Calculated properties

| Crystal | Space group | System | Theory | Remark | Result | measured |
|---|---|---|---|---|---|---|
| Mn3Si | Fm-3m | - | r2SCAN meta-GGA | - | mean density of states in a window of roughly ±0.4 eV centred on EF 0.680 states/eV per atom; spin polarization P close to the Fermi level 42.56 %; maximum local spin moment 2.858 μ_B | ordered moment = 0.19 μB (single crystal, for Mn, single-crystal neutron diffraction) |
| SrIr2Si2(100) surface | I4/mmm | 16.4 Å film | BLYP | doubtful: it includes the strain energy of another functional's geometry | surface energy per unit area 1.17 J m⁻² | - |
| Ta8W(100) surface | I4/mmm | 19.6 Å film | HSE06 hybrid DFT | - | mean density of states in a window of roughly ±0.2 eV centred on EF 0.736 states/eV per atom | - |
| CaPdSeO6(11-20) surface | P312 | 5.0 Å film | DFT (PBEsol) | - | calculated energy gap 0.64 eV | - |